Ge1 Si1 Sn1 [C2/m], (100) slab, d_slab = 12.4 Å, hydrogen termination
functional: DFT-PBEsol
electron affinity: 4.0 eV

In2Ga2AlAs5 [R3m], neutral Ga-on-In antisite (site 1 of 2), 40-atom cell, from the pure elements
functional: DFT-PBEsol
defect formation energy: -0.3 eV

GaAl5P3As3 [P3m1]
functional: DFT-r2SCAN
unit cell dimension a: 3.942 Å
unit-cell edge length c: 19.32 Å

Hf1 Mo1 S4 [P-6m2], neutral molybdenum-on-hafnium antisite defect (Mo_Hf), supercell size: 24 atoms
functional: DFT-PBE
D(E) averaged from about 0.4 eV below to about 0.4 eV above E_F: 0.310 states/eV per atom

rock-salt NaF [Fm-3m], (001) surface, 7.0 Å film
functional: DFT-PBE
electron affinity: 1.2 eV

ordered Ta0.5Nb0.5C [P-6m2], (11-20) slab, 7.3 Å slab
functional: DFT-r2SCAN
electron work function: 4.1 eV

orthorhombic platinum monosilicide, (100) slab, 5.6 Å slab
functional: DFT-PBEsol
surface energy per unit area: 1.7 J/m^2

alpha-germanium(II) sulfide, atomically thin sheet, 4-layer-thick film
functional: DFT (LDA)
ionization potential: 5.1 eV
experimental value: GeS (orthorhombic layered, Pnma): ionisation energy 5.74 eV (XPS)